PET-OMAD-S (machine-learned potential) run on Ca2Mg3Zn in R-3m finished: second-order elastic constant C44 = 17.78 GPa, Poisson's ratio (Hill) = 0.255, longitudinal sound velocity vl (polycrystalline) = 4.814 km/s, isotropic aggregate VS = 2.760 km/s, Debye temperature ΘD from the average sound velocity = 311.0 K
PET-OMAD-S (machine-learned potential) run on intermetallic MgWRh2 in P4/mmm, +4.5% (100) biaxial strain finished: E_strained − E_unstrained = 56.54 meV/atom, average of the two in-plane principal stresses (tension taken as positive) = 12.56 GPa
r2SCAN run on AsB3O6 in C2 finished: direction-averaged hole mass mh (harmonic mean) = 3.322 m₀, VRH shear modulus G = 39.89 GPa, Young's modulus E in the Hill approximation = 97.56 GPa, Poisson's ratio (Hill) = 0.223, longitudinal sound velocity vl (polycrystalline) = 5.958 km/s, isotropic aggregate VS = 3.558 km/s
r2SCAN run on intermetallic FePdCu2 in P4mm, uniaxial [100] strain of +2% finished: D(E) averaged from about 0.2 eV below to about 0.2 eV above EF = 0.507 states/eV per atom, avg. Fermi velocity vF = 4.839 10⁵ m/s, electron spin polarization in an energy window around EF = -45.45 %, maximum local spin moment = 3.202 Bohr magnetons, E_strained − E_unstrained = 1.933 meV/atom, axial stress under uniaxial loading (tensile positive) = 2.417 GPa
PBEsol run on Zr4Fe4AlGa in C2/m finished: cell volume per atom = 15.6 A^3/atom
r2SCAN run on MgZnS2 in R3m, on the lattice of MgZnSe2 finished: ⟨dNN⟩ = 2.474 Å, mean bond length between the S site and its 4 nearest neighbours = 2.513 Å
PBEsol run on ordered Cd0.8Mg0.2S in R3m (remark: doubtful) finished: average high-frequency dielectric constant = 5.838, Tr(κL)/3 at room temperature = 9.723 W/m-K, basal-plane (⊥ c) lattice thermal conductivity at room temperature = 10.97 W/m-K, lattice thermal conductivity parallel to c (300 K) = 7.223 W/m-K, mean κ_lat of the monoisotopic crystal at room temperature = 10.06 W/m-K, direction-averaged n(0) = 2.416
LDA run on intermetallic InLaYAl in F-43m finished: ΔHf = -0.46 eV per atom
HSE06 run on YNbO4 in P2/c finished: calculated band gap = 5.05 eV [experiment: YNbO4 (C2/c): band gap = 4.4 eV (transmittance)]
PBEsol run on barium calcium sulfide Ba2CaS3 in Immm finished: softest optical mode frequency at q = 0 (negative if unstable) = 69.89 cm⁻¹, average high-frequency dielectric constant = 5.112, direction-averaged n(0) = 2.261
PBEsol run on cesium scandium sulfide CsScS2 in R-3m finished: ΔHf = -1.77 eV per atom
PBEsol run on LuMgOP in R-3m finished: direction-averaged hole mass mh (harmonic mean) = 0.590 m₀, VRH shear modulus G = 53.36 GPa, Young's modulus E in the Hill approximation = 134.8 GPa, second-order elastic constant C11 = 156.6 GPa, second-order elastic constant C12 = 72.83 GPa
LC-ωPBE run on GeSi3 in I-42d finished: calculated minimum direct band gap = 5.282 eV
PET-OMAD-S (machine-learned potential) run on intermetallic Y3Ag2Al in P-3m1 finished: softest optical mode frequency at q = 0 (negative if unstable) = 58.45 cm⁻¹
AFQMC run on strontium magnesium oxide SrMgO2 in P4/nmm finished: cohesive energy (E_coh) = 5.066 eV per atom
PBEsol run on intermetallic WRuIr2 in P4/mmm finished: directionally averaged resistivity–mean free path product = 10.44 10⁻¹⁶ Ω m², in-plane ρλ product = 11.31 10⁻¹⁶ Ω m², ρλ along the c-axis = 9.039 10⁻¹⁶ Ω m², Poisson's ratio (Hill) = 0.237, longitudinal sound velocity vl (polycrystalline) = 5.925 km/s, isotropic aggregate VS = 3.477 km/s
r2SCAN run on AlVO4 in Cmcm finished: ΔHf = -2.84 eV per atom
MACE-MPA-0 (machine-learned potential) run on intermetallic Sc2TiRh3 in Cmmm finished: cell volume per atom = 16.2 A^3/atom
LDA run on gold copper fluoride AuCuF6 in R-3, under +1.5% shear between [0001] and [11-20] (remark: doubtful: it relaxed to a cell whose proportions differ from the given one's by over 8%) finished: softest optical mode frequency at q = 0 (negative if unstable) = 118.4 cm⁻¹
HISS run on indium gallium aluminum antimonide InGaAl3Sb5 in R3m finished: calculated band gap = 1.04 eV
LDA run on rubidium silver telluride RbAgTe in P-6m2 finished: ΔHf = -0.60 eV per atom
r²SCAN+D3(BJ) run on BrCl2NbO in C2/m finished: electron band mass = 1.20 m₀
HSE06 run on CaC2-II in C2/c finished: mean bond length between the Ca site and its 10 nearest neighbours = 2.792 Å
PBEsol run on magnesium mercury oxide Mg5HgO6 in Amm2 (remark: without LO-TO splitting) finished: ω_max(Γ) = 625 cm⁻¹
r2SCAN run on CaCo2SiGa in I4mm finished: ΔHf = -0.39 eV per atom
LC-ωPBE run on GeNa2PbSe4 in Cm finished: calculated band gap = 6.85 eV
PBEsol run on D022 Pt3V in I4/mmm, uniaxial [110] strain of +1.5% finished: calculated band gap = 0.00 eV
MACE-MPA-0 (machine-learned potential) run on K2BaSnI6 in R3, -0.8% uniaxial strain along [11-20] finished: softest optical mode frequency at q = 0 (negative if unstable) = 28.39 cm⁻¹
PBEsol run on OSc2Se in R-3m finished: D(E) averaged from about 0.2 eV below to about 0.2 eV above EF = 0.197 states/eV per atom, avg. Fermi velocity vF = 2.713 10⁵ m/s, VRH shear modulus G = 80.25 GPa, Young's modulus E in the Hill approximation = 198.3 GPa, second-order elastic constant C11 = 227.3 GPa, second-order elastic constant C12 = 69.93 GPa
SOGGA run on B2KLiO4 in I-4 finished: average high-frequency dielectric constant = 3.067, direction-averaged n(0) = 1.751, birefringence Δn (ne − no) = -0.011
revTPSS run on ordered Pd4Sn0.5Ge0.5 in C2/m (remark: doubtful: it includes the strain energy of another functional's geometry) finished: ΔHf = -0.27 eV per atom
optB88-vdW run on lanthanum copper sulfide LaCuS2 in P3m1, under +2.25% shear between [0001] and [1-100] (remark: without LO-TO splitting) finished: ω_max(Γ) = 315 cm⁻¹